{"formula": "Cs2PtSSe", "sg": "Imm2", "case": "Rb on the Cs site (Rb_Cs), 25% Rb doping", "xc": "HISS+SOC", "computed largest eigenvalue gap in the neighborhood of the Fermi level [eV]": 2.661, "computed occupied-unoccupied gap [eV]": 2.661}
{"formula": "intermetallic WIr(110) surface", "sg": "P4/mmm", "case": "slab thickness = 9.7 Å", "xc": "PBEsol", "E_vac − EF [eV]": 4.9}
{"formula": "Ti3TaRu2", "sg": "P4/mmm", "case": "Zr substituting for Ta, 1 in 4", "xc": "r2SCAN", "lattice parameter a [Å]": 3.073, "lattice parameter c [Å]": 9.905, "average distance from the impurity site to the 14 nearest atoms [Å]": 3.025, "ΔV_atom/V_atom [%]": 1.196}
{"formula": "quadruple perovskite SrFe4Cu3O12", "sg": "Im-3", "case": "neutral Fe vacancy, 40-atom cell, from the pure elements", "xc": "r2SCAN", "defect formation energy [eV]": 5.5}
{"formula": "Y6ScAlN8", "sg": "P2/m", "xc": "r2SCAN", "lattice parameter a [Å]": 5.856, "unit cell dimension b [Å]": 3.362, "lattice parameter c [Å]": 11.11}
{"formula": "intermetallic Pd3InSn(100) surface", "sg": "C2/m", "case": "slab thickness = 19.4 Å", "xc": "HSE06", "remark": "doubtful: it includes the strain energy of another functional's geometry", "surface energy γ [J/m2]": 0.9}
{"formula": "Pb2CdSSe2(110) surface", "sg": "I4mm", "case": "slab thickness = 11.9 Å", "xc": "LDA", "ionization energy [eV]": 4.7}
{"formula": "intermetallic Nb3Au2", "sg": "I4/mmm", "case": "Pt on the Nb site (Pt_Nb) (next to 2 Au and 12 Nb), 1-in-15 replacement", "xc": "LDA", "density of states within about 0.4 eV of the Fermi energy [states/eV per atom]": 0.733}
{"formula": "ordered Mg0.4Cd0.4Hg0.2Te", "sg": "Imm2", "xc": "HSE06", "computed bandgap energy [eV]": 1.8}
{"formula": "intermetallic YPdBi2(101) surface", "sg": "P4/nmm", "case": "slab thickness = 8.2 Å", "xc": "vdW-DF3-opt2", "remark": "doubtful: it includes the strain energy of another functional's geometry", "surface energy γ [J/m2]": 0.9}
{"formula": "intermetallic Zn7Al", "sg": "Fm-3m", "case": "Hg on the Al site (Hg_Al), 1-in-4 replacement", "xc": "HISS", "density of states within about 0.4 eV of the Fermi energy [states/eV per atom]": 0.269}
{"formula": "ordered Sn0.375Ge0.5625Si0.0625", "sg": "Cm", "case": "neutral Sn vacancy (V_Sn) (site 6 of 6), 32-atom simulation cell, with respect to the elemental phases", "xc": "PBEsol", "remark": "doubtful: it relaxed to a cell whose proportions differ from the given one's by over 8%", "defect formation energy [eV]": 1.1}
{"formula": "LaAlGe2 (lanthanum aluminum germanide)", "sg": "Cmcm", "case": "(001)-oriented surface, slab thickness = 7.1 Å", "xc": "LDA", "remark": "doubtful", "density of states within about 0.2 eV of the Fermi energy [states/eV per atom]": 0.374}
{"formula": "intermetallic CrAu12In3", "sg": "P4/mmm", "xc": "r2SCAN", "lattice parameter a [Å]": 4.188, "lattice parameter c [Å]": 16.48}
{"formula": "Zn3V2O8 (zinc vanadium oxide)", "sg": "Cmce", "case": "Te on the vanadium site (Te_V), 1-in-4 replacement", "xc": "r2SCAN", "total magnetic moment per cell [Bohr magnetons]": 1, "max. atomic spin moment ms [Bohr magnetons]": 0.316}
{"formula": "ScSeCl", "case": "neutral Se vacancy (V_Se) in a sheet, 36 atoms per supercell", "xc": "HSE06", "E_vac − E_CBM [eV]": 4.3}
{"formula": "BaMgF4 (barium magnesium fluoride)", "sg": "Cmcm", "case": "(010)-oriented surface, slab thickness = 21.6 Å", "measured": "bulk BaMgF4 (Cmc21): optical gap = 9.5 eV (absorption onset from transmission and excitation spectra)", "xc": "HSE06", "computed bandgap energy [eV]": 8.7}
{"formula": "intermetallic VPt4Pd2(100) surface", "sg": "C2/m", "case": "slab thickness = 8.6 Å", "xc": "rMS-RPBEl", "E_vac − EF [eV]": 4.7}
{"formula": "YF3 (yttrium fluoride)", "sg": "P-3c1", "case": "(0001)-oriented surface, slab thickness = 10.4 Å", "xc": "AM05", "computed min. direct gap [eV]": 7.318}
{"formula": "Hg5Zn2Se7", "sg": "P1", "case": "As substituting for Se (site 2 of 4), 1 in 14", "xc": "r2SCAN+SOC", "remark": "doubtful: it includes the strain energy of another functional's geometry", "substitutional energy [eV]": 1.4}
{"formula": "intermetallic Ta3V3RhNi", "sg": "R3", "xc": "r2SCAN", "density of states within about 0.4 eV of the Fermi energy [states/eV per atom]": 0.944, "G_Hill [GPa]": 102.1, "Young's modulus (Voigt–Reuss–Hill average) [GPa]": 265.6, "V6RhNi–Ta6RhNi mixing energy (Pm-3 endmembers as reference) [meV atom⁻¹]": 22.70, "Poisson's ratio (Voigt–Reuss–Hill average)": 0.300, "polycrystalline longitudinal sound velocity [km s⁻¹]": 5.456}
{"formula": "In3SbSe2", "sg": "I4/mmm", "xc": "r2SCAN+SOC", "remark": "doubtful", "density of states within about 0.4 eV of the Fermi energy [states/eV per atom]": 0.275}
{"formula": "NiCu2", "sg": "P-3m1", "case": "neutral Cu-on-Ni antisite, 27-atom cell, Cu-rich", "xc": "r2SCAN+rVV10", "defect formation energy [eV]": 0.0}
{"formula": "intermetallic VZnGa2", "case": "slab cut parallel to the (100) plane, ~9 Å thick, outermost V replaced by Mo", "xc": "PBEsol", "density of states within about 0.2 eV of the Fermi energy [states/eV per atom]": 0.628, "spin polarisation near the Fermi level [%]": 5.00, "max. atomic spin moment ms [Bohr magnetons]": 0.430}